CsH2N (space group P21/m), (010) surface, 10.4 Å film by HSE06 -> calculated E_g 2.76 eV
monoclinic CdZn₄Se₄Te (space group C2, No. 5) by mBJ -> calculated E_g 1.88 eV
tetragonal VPd₅Au₂ (space group I4/mmm, No. 139) by HSE06 -> calculated E_g 0.00 eV
GdSeO3Cl (space group Pnma), (010) surface, 10.5 Å film by HISS -> calculated E_g 6.34 eV
monoclinic Eu₂ZnCu₃Ga₄ (space group Cm, No. 8) by HISS -> calculated E_g 0.00 eV
monoclinic SnSe₃ (space group P2₁/m, No. 11) by HSEsol -> calculated E_g 0.00 eV
Pt5PdCu6 (space group P2/m), (001) surface, 13.0 Å film by HSE12s -> calculated E_g 0.00 eV
hexagonal Au₂CuSn₃(112̄0) surface (space group P6₃22, No. 182), 11.1 Å thick film by HISS -> calculated E_g 0.00 eV
fergusonite lanthanum niobate(110) surface (space group C2/c, No. 15), 14.6 Å thick film by PBEsol -> calculated E_g 3.55 eV [observed: bulk LaNbO4 (monoclinic fergusonite, C2/c): band gap 4.35 eV (powder, UV-vis diffuse reflectance)]
tetragonal Ti₂V₂Mn (space group I4/mmm, No. 139) by r²SCAN -> calculated E_g 0.00 eV
wurtzite beryllium oxide by r²SCAN -> calculated E_g 8.52 eV [observed: band gap 10.6 eV]
orthorhombic ScRh₆Ga₅(010) surface (space group Cmmm, No. 65), 19.2 Å thick film by r2SCAN+SOC -> calculated E_g 0.00 eV
monoclinic Ge₂SeO₃ (space group P2₁, No. 4) by evGW@r2SCAN -> calculated E_g 5.35 eV
orthorhombic Ti₂VSi₂Ge(100) surface (space group Cmmm, No. 65), 10.6 Å thick film by PBEsol+DMFT -> calculated E_g 0.00 eV
tetragonal LaIrGeN(100) surface (space group P4/nmm, No. 129), 6.0 Å thick film by HSE06 -> calculated E_g 0.00 eV
Sn4SSe7 (space group Cm), sheet, 2 layers by rVV10 -> calculated E_g 0.58 eV
β-Na₂ThF₆(101̄0) surface, 15.6 Å thick film by HISS -> calculated E_g 9.56 eV
orthorhombic B₂Al₃N₅ (space group Imm2, No. 44) by HSE06 -> calculated E_g 4.34 eV
trigonal YCr₂O₆ (space group P3̄1m, No. 162) by PBEsol+DMFT -> calculated E_g 0.00 eV
tetragonal Fe₅Co₃(100) surface (space group I4/mmm, No. 139), 9.9 Å thick film by HISS -> calculated E_g 0.00 eV
rhombohedral SbSeCl (space group R3̄m, No. 166), ultrathin sheet, number of layers: 3 by HSE12+SOC -> calculated E_g 1.62 eV
VPd2Cu (space group Cmmm) by BEEF-vdW -> calculated E_g 0.00 eV
tetragonal SrPdMnGe₂(100) surface (space group I4̄m2, No. 119), 8.5 Å thick film by rev-vdW-DF2 -> calculated E_g 0.00 eV
TiNi5 (space group Cmmm), (010) surface, 21.1 Å film by r²SCAN -> calculated E_g 0.00 eV